When RbAlF$_4$ (P4/mmm) is calculated with PW91 (remark: doubtful: it includes the strain energy of another functional's geometry), the energy of formation is -3.39 eV/atom. When K$_2$Mn$_2$O$_3$F$_2$ (C2/m) is calculated with PBE+U, the net moment is 0.89 μB/atom. We ran GGA-PBEsol on Hf$_2$Zr$_2$CN$_3$ (P$\bar{6}$m2) and found that its volume is 12.4 Å³/atom. When ordered GeS$_{0.25}$Se$_{0.75}$ (Pm) (uniaxial strain ∥ [010]: +1%) is calculated with GW (G₀W₀@PBE), the calculated smallest direct gap is 1.276 eV. When a sheet of CdPb5O6 (+1% uniaxial strain in its plane, at right angles to a shortest lattice vector, other dimensions held) is calculated with GGA-PBEsol, the energy relative to the unstrained cell is 0.178 meV/atom and the uniaxial stress, positive in tension is 0.285 N/m. We ran MACE-MPA-0 (machine-learned potential) on ordered AlSb$_{0.5}$As$_{0.5}$ (Pmn2$_1$) (remark: without LO-TO splitting) and found that its top optical phonon is 319 cm-1. We ran MACE-MPA-0 (machine-learned potential) on ordered In$_{0.8}$Ga$_{0.2}$As (R3m) and found that its volume is 28.6 Å³/atom. When MoReS$_6$ (P4/m) is calculated with GGA-PBEsol, the energy of formation is -0.27 eV/atom. When ordered Sc$_{0.6}$Al$_{0.4}$N (C2/m) (+3% biaxial (100) strain at constant perpendicular cell length) is calculated with GGA-PBEsol, the calculated smallest direct gap is 1.453 eV. When ordered InAs$_{0.25}$P$_{0.75}$ (P$\bar{4}$3m) is calculated with GFN1-xTB (tight binding), the shear modulus (Hill average) is 21.79 GPa, the Young's modulus (Hill average) is 58.70 GPa, the elastic constant C11 is 83.61 GPa, the elastic constant C12 is 54.03 GPa, the elastic constant C44 is 28.27 GPa and the Poisson's ratio (Hill average) is 0.347. We ran PBEsol+U on RbFeF4 (P4/mmm) (+3% biaxial strain in the (001) plane) and found that its largest spin moment on one atom is 4.385 μB. When KCrO$_2$ (C2/m) (biaxial ε$_∥$ = +2%, (100) plane) is calculated with GGA-PBEsol, the largest spin moment on one atom is 2.605 μB, the energy relative to the unstrained cell is 6.093 meV/atom and the mean in-plane stress, positive in tension is 4.242 GPa. When BAlSb2 (P-4m2) is calculated with GGA-PBEsol, the calculated band gap is 0.00 eV. We ran r²SCAN on Ba$_3$V$_3$C$_2$O$_{12}$ (P$\bar{6}$2m) and found that its largest spin moment on one atom is 1.640 μB. We ran TPSS on GaB2N3 (Cmcm) (on the lattice of AlB2N3) and found that its hole mass (harmonic mean over directions) is 0.816 m_e. We ran GGA-PBE on TaNb$_2$N$_3$ (Amm2) and found that its energy of formation is -1.14 eV/atom. We ran r²SCAN on CaAg (Cmcm) and found that its longest distance from Ag to its first shell of neighbours is 3.225 Å. When rhombohedral LaAlO$_3$ (biaxial ε$_∥$ = +1%, (11$\bar{2}$0) plane) is calculated with GGA-PBEsol, the lowest optical phonon at the zone centre (negative if imaginary) is -44.38 cm⁻¹, the mean electronic relative permittivity is 4.755 and the long-wavelength refractive index (mean over directions) is 2.181. When unstrained LaAlO3 (R-3c) is measured, the refractive index is 2 (single crystal, at 611 nm). When unstrained LaAlO3 (perovskite, R-3c) is measured, the electronic permittivity is 4.51 (single crystal, FTIR reflectivity with factorized TO-LO fit). We ran GGA-PBE on a sheet of GaTe (+1% biaxial strain in its plane) and found that its calculated smallest direct gap is 1.473 eV. We ran GGA-PBEsol on Cs$_2$SnF$_6$ (Fm$\bar{3}$m) (under 5 GPa) and found that its volume is 17.3 Å³/atom. We ran GGA-PBE on Pb$_3$SiO (Pm$\bar{3}$m) (with the lattice vectors of Ba$_3$SiO) (remark: doubtful) and found that its density of states within about 0.2 eV of the Fermi level is 0.340 states/eV per atom. We ran GGA-PBE on Sr$_2$TaSnO$_6$ (P4/mmm) (remark: doubtful) and found that its density of states within about 0.2 eV of the Fermi level is 0.096 states/eV per atom. We ran PBE+D3(BJ) on W3ReS4Te4 (Pm) and found that its energy of formation is -0.32 eV/atom. We ran GGA-PBEsol on MoNiSi$_2$ (Pmn2$_1$) (remark: doubtful: it includes the strain energy of another functional's geometry) and found that its energy of formation is -0.39 eV/atom. When GeCTe$_4$ (C2) (under 3 GPa) is calculated with GGA-PBE, the density is 5.985 g/cm³, the mean distance to the nearest neighbour is 2.302 Å, the shortest distance from Ge to its first shell of neighbours is 2.623 Å, the longest distance from Ge to its first shell of neighbours is 2.771 Å and the change in volume is -22.66 %. We ran GGA-PBEsol on SnO2 (P3221) (remark: without LO-TO splitting) and found that its top optical phonon is 752 cm-1. When SnO2 (P42/mnm) is measured, the highest zone-centre phonon is 781 cm⁻¹ (Raman). We ran r²SCAN on Sr$_2$SnTiO$_6$ (Pmm2) (with the lattice vectors of Ba$_2$SnTiO$_6$) and found that its calculated band gap is 2.66 eV. We ran PBE+U on SrMnInF$_7$ (C2/c) and found that its lattice constant a is 9.720 Å, its lattice constant b is 9.733 Å, its lattice constant c is 7.689 Å and its β of the conventional cell is 127.8 °. We ran PET-OMat-S (machine-learned potential) on PbZnTe$_2$ (P3m1) (remark: without LO-TO splitting) and found that its top optical phonon is 169 cm-1. We ran PBE+D3(BJ) on MoSeTe (P2$_1$/m) (biaxial ε$_∥$ = -0.8%, (001) plane) and found that its density of states within about 0.4 eV of the Fermi level is 0.337 states/eV per atom, its energy relative to the unstrained cell is 1.537 meV/atom and its mean in-plane stress, positive in tension is -1.166 GPa. When ordered GaSe$_{0.75}$S$_{0.25}$ (P3m1) (biaxial ε$_∥$ = -1.5%, (0001) plane) is calculated with PET-OMAD-S+D3(BJ) (machine-learned potential), the energy relative to the unstrained cell is 4.100 meV/atom and the mean in-plane stress, positive in tension is -2.044 GPa. We ran GGA-PBEsol on WTi$_2$VO$_8$ (C222) and found that its longest distance from V to its first shell of neighbours is 2.006 Å.